Simulation summary

[DFT (LDA)] RhAsO4 [Cmmm, No. 65]: volume per atom = 9.8 A^3/atom
[rVV10] TiIrCdAl [F-43m]: volume per atom = 16.3 A^3/atom
[r2SCAN+SOC] A15 Mo3Sn [Pm-3n]: volume per atom = 16.5 A^3/atom
[DFT-r2SCAN] zinc-blende Si0.5Ge0.5, +0.75% uniaxial strain along [110]: volume per atom = 21.4 A^3/atom
[MACE-MPA-0+D3(BJ) (machine-learned potential)] GeF4 [I-43m, No. 217]: volume per atom = 17.5 A^3/atom; vs measured: volume = 16.50 Å³/atom (diffraction)
[SevenNet-0 (machine-learned potential)] Mo2N [P63/mmc]: volume per atom = 12.3 A^3/atom; vs measured: Mo2N (I41/amd): volume = 11.76 Å³/atom (diffraction)
[optB88-vdW] Sn2PtSSe5 [P3m1, No. 156], at 6 GPa: volume per atom = 22.1 A^3/atom
[DFT-PBEsol] MnNiO2 (manganese nickel oxide) [Cmmm, No. 65]: volume per atom = 9.4 A^3/atom
[r2SCAN+SOC] In5GaP5As [P3m1, No. 156], -2% biaxial strain in the (11-20) plane: volume per atom = 24.6 A^3/atom
[PET-OMat-S (machine-learned potential)] GaAlAsSb [R3m, No. 160]: volume per atom = 26.9 A^3/atom
[SevenNet-0 (machine-learned potential)] intermetallic Mg2Sc2Cu [I4/mmm, No. 139], -1% uniaxial strain along [100]: volume per atom = 21.2 A^3/atom
[r2SCAN+rVV10] intermetallic RhSn2 [Fm-3m, No. 225]: volume per atom = 21.1 A^3/atom; vs measured: RhSn2 (I4/mcm): volume = 19.37 Å³/atom (diffraction)
[PET-OMAD-S (machine-learned potential)] intermetallic Mg2Zn3Al [R-3m, No. 166], -0.8% biaxial strain in the (0001) plane: volume per atom = 16.4 A^3/atom
[AM05] MgGa2Se4 (magnesium gallium selenide) [Fd-3m, No. 227]: volume per atom = 22.8 A^3/atom
[DFT-r2SCAN] InAl2NAs2 [P3m1, No. 156]: volume per atom = 20.1 A^3/atom
[DFT-PBEsol] KCaBN2 [I-4m2, No. 119]: volume per atom = 20.2 A^3/atom
[SevenNet-0 (machine-learned potential)] ZnTa2O6 [P42/mnm]: volume per atom = 11.9 A^3/atom; vs measured: ZnTa2O6 (Pbcn): volume = 11.32 Å³/atom (diffraction)
[DFT-PBEsol] Cd2HgSeTe2 [C2]: volume per atom = 28.2 A^3/atom
[DFT (LDA)] intermetallic Mg6GaSn [Amm2, No. 38]: volume per atom = 21.5 A^3/atom
[DFT (LDA)] NiCo2SiGe [P-6m2, No. 187], at 3 GPa: volume per atom = 11.5 A^3/atom
[DFT-HSE06] ordered Hf0.5Ti0.5Al [P4/mmm, No. 123]: volume per atom = 17.5 A^3/atom
[DFT-r2SCAN] TiGe (titanium germanide) [P6_3/mmc, No. 194]: volume per atom = 17.4 A^3/atom
[DFT-HSE06] Ca6ZrSe8 (calcium zirconium selenide) [Fm-3m, No. 225], -0.75% biaxial strain in the (001) plane: volume per atom = 27.0 A^3/atom
[DFT-PBEsol] HfNiCuIn [F-43m]: volume per atom = 15.3 A^3/atom
[rigid-ion Morse (force field)] ZrO2 [P42/nmc], +3% uniaxial strain along [100] (remark: doubtful): volume per atom = 11.1 A^3/atom; vs measured: unstrained ZrO2 (P42/nmc): volume = 11.16 Å³/atom (diffraction)
[DFT-HSE06] Ba2MgS2Cl2 [I4/mmm]: volume per atom = 27.8 A^3/atom
[DFT-r2SCAN] Ga2Al5P4As3 [R3m, No. 160]: volume per atom = 21.5 A^3/atom
[DFT-PBEsol] intermetallic MgPd2Al [P4/mmm, No. 123]: volume per atom = 14.9 A^3/atom
[DFT-PBEsol] Pb3HgSeTe3 [Amm2, No. 38]: volume per atom = 31.8 A^3/atom
[BEEF-vdW] AuGeTe4 [C2/m, No. 12], -1.2% biaxial strain in the (010) plane: volume per atom = 28.7 A^3/atom
[DFT-HSE06] AuCa [Cmcm]: volume per atom = 28.8 A^3/atom
[optPBE-vdW] Be2Zn2TeS3 [Cm]: volume per atom = 19.4 A^3/atom